Calculated properties

compound & symmetry & system & functional & result & observed \\
\hline
Ga4TeS3 & P3m1, trigonal & -2.25% biaxial strain parallel to (0001) & PET-MAD-S 1.6+D3(BJ) (machine-learned potential) & strain energy Es 9.347 meV per atom; mean in-plane normal stress in the tension-positive convention -2.973 GPa & - \\
MnP-type PdSi & Pnma & -2.4% uniaxial strain along [001] & PET-OMat-S (machine-learned potential) & average volume per atom 15.0 Å^3/atom & unstrained PdSi (Pnma): volume 14.65 Å³/atom (diffraction) \\